Calculated properties

formula	symmetry	case	method	remark	calculated band gap [eV]	lab value
Fe₂CoPd₃Ni₂	Amm2, no. 38	-	PBEsol	-	0.00	-
YAl₂BN₄	Pm, no. 6	-	PBE	-	1.94	-
graphite (C)	P6₃/mmc, no. 194	-2.4% biaxial strain parallel to (0001), zero out-of-plane strain	LDA	-	0.00	unstrained C (graphite, P63/mmc): band gap 0.0 eV (0 K)
brookite TiO2	Pbca	-0.5% uniaxial strain along [010]	PBE+U	-	2.66	unstrained TiO2 (brookite, Pbca): band gap 3.0 eV
As₂S₂Te	I4₁md, no. 109	-	LDA	-	1.27	-
MgPbO₂	P4mm, no. 99	-	LAK	-	1.99	-
K3BiO3	P213	-	PBE	-	3.35	-
MgCdCo₄O₆	P3m1, no. 156	biaxially strained by +0.75% in the (0001) plane	PBE	-	0.00	-
TaNb₂N₃	Cm, no. 8	-	LDA	-	0.00	-
GaGeSiO₆	P2, no. 3	biaxially strained by +1.5% in the (010) plane	LDA	-	0.00	-
Ga6P2As3Sb	Cm	+4.5% shear strain between [100] and [010]	PBE0@PBE	doubtful: a single step from semilocal orbitals may not be sound here	1.34	-
TiSi₂O₆	C2, no. 5	biaxially strained by -0.5% in the (100) plane	HSE06	-	6.05	-
Li6Cl5I	Cmmm	-	PBE+D3(BJ)	-	5.55	-
hexagonal LiI	-	-	GW (G0W0 from PBE)	-	6.43	LiI (P63mc): optical gap 6.12 eV (film, exciton spectrum)
AgBiCr₂O₈	I4̄, no. 82	under +3.6% shear between [100] and [001]	PBE	-	1.31	-
marcasite-type OsAs₂	-	-	HSE06@PBE	-	1.21	optical gap 0.9 eV (298 K, approximate, diffuse reflectance)